Al2PSb (P3m1); PW91; calculated bandgap: 0.21 eV
3R-molybdenum disulfide (R3m, No. 160), two-dimensional crystal, 3L; HSE06@PBE; calculated bandgap: 1.51 eV
Bi<sub>2</sub>Te<sub>2</sub>Se (R-3m, No. 166), two-dimensional crystal, 2L; LDA; calculated bandgap: 0.50 eV; vs expt.: bulk Bi2Te2Se (kawazulite, rhombohedral tetradymite-type, R-3m): band gap = 0.3 eV (single crystal, 295 K, infrared reflectance with Kramers-Kronig analysis)
TaB (Cmcm), (001) surface, 6.3 Å film; GGA-PBEsol; calculated bandgap: 0.00 eV; vs expt.: bulk TaB (Cmcm): band gap = 0 eV (a metal, no gap)
LiZn (Fd-3m), (001) surface, 7.4 Å film; rSCAN; calculated bandgap: 0.00 eV
antifluorite lithium oxide, (111) facet, film 7.9 angstroms in thickness; r²SCAN; calculated bandgap: 3.41 eV; vs expt.: bulk Li2O (Fm-3m): optical gap = 6.6 eV (optical absorption)
β-potassium bismuth sulfide, (11-20) facet, film 10.4 angstroms in thickness; PBEsol+D3(BJ); calculated bandgap: 1.14 eV; vs expt.: bulk KBiS2 (R-3m): band gap = 1.55 eV (powder, diffuse reflectance)
PdCo2Si6 (P-3m1), (10-10) surface, 13.1 Å film; optB86b-vdW; calculated bandgap: 0.00 eV
CrCsS<sub>2</sub> (R-3m, No. 166), (11-20) facet, film 5.5 angstroms in thickness; r²SCAN; calculated bandgap: 0.44 eV
wurtzite cadmium selenide (P6<sub>3</sub>mc, No. 186), (10-10) facet, film 3.7 angstroms in thickness; GGA-PBEsol; calculated bandgap: 1.73 eV; vs expt.: bulk CdSe (wurtzite, P63mc): band gap = 1.75 eV (298 K)
marcasite-type ruthenium diantimonide (Pnnm, No. 58), (100) facet, film 15.0 angstroms in thickness; revPBE; calculated bandgap: 0.00 eV; vs expt.: bulk RuSb2 (marcasite, Pnnm): band gap = 0.29 eV (single crystal, electrical resistivity)
ZrGe<sub>3</sub>O<sub>8</sub> (P2/m, No. 10); GW (G0W0@PBEsol); calculated bandgap: 3.22 eV